{"compound": "Na16In4S7", "space_group": "Cmmm", "method": "r2SCAN+rVV10", "average volume per atom [A^3/atom]": 23.4}
{"compound": "Li₂B₅N₅(BH₄)₂", "space_group": "P1, no. 1", "method": "r2SCAN+rVV10", "ΔH_f [eV/atom]": -0.82}
{"compound": "NaLaTe2", "space_group": "R-3m", "system": "element: Na", "method": "r2SCAN, harmonic", "square root of the one-axis MSD of sodium atoms at 298 K calculated with the r²SCAN functional [angstrom]": 0.172}
{"compound": "Sc₂(SCN)₄S", "space_group": "C2/m, no. 12", "method": "LDA, of the electrons alone, at long wavelengths", "index of refraction": 2.391, "birefringence magnitude": 0.842}
{"compound": "LiSrBr3", "space_group": "R3c", "method": "r2SCAN meta-GGA", "highest piezoelectric coupling k² for thickness-longitudinal vibration [%]": 18.6, "highest longitudinal piezoelectric charge constant [pC/N]": 29.5, "piezoelectric coefficient e_33 along the direction of its maximum [C/m2]": 0.68, "maximum effective transverse piezoelectric coefficient e31,f [C/m2]": 0.12, "highest longitudinal piezoelectric g constant [mV m/N]": 265.7, "max. harvester FoM e31,f²/ε [GPa]": 0.2}
{"compound": "vacancy-ordered double perovskite Cs2GeCl6", "space_group": "Fm-3m", "method": "HSE06 hybrid DFT", "ΔH_f [eV/atom]": -1.52, "lab value": "formation enthalpy = -1451 kJ/mol (single crystal, 298 K)"}
{"compound": "zinc iodide", "space_group": "I4̄2d, no. 122", "system": "start: r²SCAN", "method": "GW (G0W0@r2SCAN)", "computed band gap [eV]": 4.74, "lab value": "ZnI2 (I41/acd): band gap = 4.75 eV"}
{"compound": "half-Heusler TiIrSb", "method": "r2SCAN+rVV10", "ΔH_f [eV/atom]": -0.92}
{"compound": "silver selenite", "space_group": "Cm, no. 8", "method": "rev-vdW-DF2", "average volume per atom [A^3/atom]": 15.8, "lab value": "Ag2SeO3 (P21/c): volume = 14.53 Å³/atom (diffraction)"}
{"compound": "Pt₄SiH₂", "space_group": "P4/mmm, no. 123", "method": "r2SCAN meta-GGA", "crystallographic density D_x [g/cm³]": 15.63, "cohesion energy [eV/atom]": 4.90, "density of states at the Fermi level [per eV per atom]": 0.25}
{"compound": "La(CN₂)F", "space_group": "Cmcm, no. 63", "method": "r2SCAN meta-GGA", "magnetic moment [μ_B/atom]": 0.00}
{"compound": "orthorhombic NH₄BF₄", "method": "r2SCAN meta-GGA", "magnetic moment [μ_B/atom]": 0.00}